DFT results

LiPdO2 (space group C2/m) / r2SCAN / largest atomic magnetic moment: 0.51 μ_B / μ_0M_s: 0.00 T / energy by which FM order is favored over the best competing order: -5 meV per magnetic atom
EuGa2 (space group Imma) / PBE / largest atomic magnetic moment: 6.77 μ_B / μ_0M_s: 1.23 T / magnitude of the spin polarisation of the Fermi-level density of states: 71 % / energy by which FM order is favored over the best competing order: 14 meV per magnetic atom
K3U4O12 (space group P4mm) / r2SCAN / largest atomic magnetic moment: 0.91 μ_B / μ_0M_s: 0.00 T / energy by which FM order is favored over the best competing order: -14 meV per magnetic atom
Cs3CoO3(O2) (space group C2/m) / r2SCAN+U / largest atomic magnetic moment: 2.84 μ_B / μ_0M_s: 0.00 T
KCrSe (space group P4/nmm) / r2SCAN / largest atomic magnetic moment: 3.85 μ_B / μ_0M_s: 0.00 T / magnitude of the spin polarisation of the Fermi-level density of states: 0.0 % / energy by which FM order is favored over the best competing order: -388 meV per magnetic atom
K2HgCoO4 (space group C2) / r2SCAN+U / largest atomic magnetic moment: 2.92 μ_B / μ_0M_s: 0.00 T / energy by which FM order is favored over the best competing order: -3 meV per magnetic atom
spinel cadmium selenochromite (space group Fd-3m) / r2SCAN / largest atomic magnetic moment: 2.96 μ_B / μ_0M_s: 0.44 T / energy by which FM order is favored over the best competing order: 17 meV per magnetic atom [experimental value: saturation magnetisation = 0.45 T (extrapolated to 0 K)]
alpha-gadolinium dicarbide / r2SCAN / largest atomic magnetic moment: 6.93 μ_B / μ_0M_s: 0.00 T / magnitude of the spin polarisation of the Fermi-level density of states: 0.0 % / energy by which FM order is favored over the best competing order: -20 meV per magnetic atom
CrVO4 (space group Cc) / HSE06+D3 / largest atomic magnetic moment: 2.38 μ_B / μ_0M_s: 0.59 T / energy by which FM order is favored over the best competing order: 2 meV per magnetic atom [experimental value: CrVO4 (Cmcm): ordered moment = 2.1 μB (powder, for Cr, 4.2 K, low-resolution neutron diffraction)]
Fe3O(TeO3)3Cl (space group P21/c) / r2SCAN+U / largest atomic magnetic moment: 3.97 μ_B / μ_0M_s: 0.00 T / energy by which FM order is favored over the best competing order: -62 meV per magnetic atom
Co2TeO6 (space group P312) / r2SCAN+U / largest atomic magnetic moment: 2.62 μ_B / μ_0M_s: 0.50 T / energy by which FM order is favored over the best competing order: 8 meV per magnetic atom
gallium iron oxide (FeGaO3) (space group R3m) / r2SCAN+U / largest atomic magnetic moment: 3.70 μ_B / μ_0M_s: 0.00 T / energy by which FM order is favored over the best competing order: -297 meV per magnetic atom [experimental value: FeGaO3 (Pna21): ordered moment = 4.5 μB (for Fe, Fe2 site); FeGaO3 (orthorhombic Pc2_1n, Pna21): saturation moment per atom = 0.09 μB (ceramic, 5 K, vibrating sample magnetometry)]
Cs2FeAuF6 (space group Fm-3m) / r2SCAN+U / largest atomic magnetic moment: 4.05 μ_B / μ_0M_s: 0.00 T / energy by which FM order is favored over the best competing order: -15 meV per magnetic atom
Mn3Rh3PdSn (space group R3m) / r2SCAN+rVV10 / largest atomic magnetic moment: 4.03 μ_B / μ_0M_s: 1.38 T / magnitude of the spin polarisation of the Fermi-level density of states: 55 % / energy by which FM order is favored over the best competing order: 26.9 meV per magnetic atom
Ba3NiS5 (space group P63/m) / r2SCAN / largest atomic magnetic moment: 1.46 μ_B / μ_0M_s: 0.00 T / energy by which FM order is favored over the best competing order: -28 meV per magnetic atom
CoFeMo2N4 (space group P21/m) / r2SCAN / largest atomic magnetic moment: 3.28 μ_B / μ_0M_s: 0.00 T / magnitude of the spin polarisation of the Fermi-level density of states: 0.0 %
Ca3GeN (space group Pm-3m) / r2SCAN+rVV10 / largest atomic magnetic moment: 0.29 μ_B / μ_0M_s: 0.06 T / magnitude of the spin polarisation of the Fermi-level density of states: 44 % / energy by which FM order is favored over the best competing order: 2 meV per magnetic atom
Cs2MnWO6 (space group P-6m2) / r2SCAN+U / largest atomic magnetic moment: 2.51 μ_B / μ_0M_s: 0.00 T / energy by which FM order is favored over the best competing order: -108 meV per magnetic atom
V6GaSb (space group Pm-3) / r2SCAN (remark: the magnetic order is undecided) / largest atomic magnetic moment: 0.17 μ_B / μ_0M_s: 0.14 T / magnitude of the spin polarisation of the Fermi-level density of states: 47 % / energy by which FM order is favored over the best competing order: 0.0 meV per magnetic atom
YVGe (space group I4/mmm) / r2SCAN / largest atomic magnetic moment: 0.18 μ_B / μ_0M_s: 0.00 T / magnitude of the spin polarisation of the Fermi-level density of states: 0.0 % / energy by which FM order is favored over the best competing order: -8 meV per magnetic atom
NaCa3FeO5 (space group C2/m) / r2SCAN+U (remark: the magnetic order is undecided) / largest atomic magnetic moment: 4.01 μ_B / μ_0M_s: 0.00 T / energy by which FM order is favored over the best competing order: 0.0 meV per magnetic atom
FePS4 (space group I222) / r2SCAN+rVV10 / largest atomic magnetic moment: 3.62 μ_B / μ_0M_s: 0.00 T / energy by which FM order is favored over the best competing order: -40.2 meV per magnetic atom
Zn2TcO4 (space group Imma) / r2SCANh / largest atomic magnetic moment: 1.72 μ_B / μ_0M_s: 0.00 T / energy by which FM order is favored over the best competing order: -38 meV per magnetic atom
CuMn2O4H (space group C2/m) / r2SCAN / largest atomic magnetic moment: 3.25 μ_B / μ_0M_s: 0.00 T / energy by which FM order is favored over the best competing order: -55 meV per magnetic atom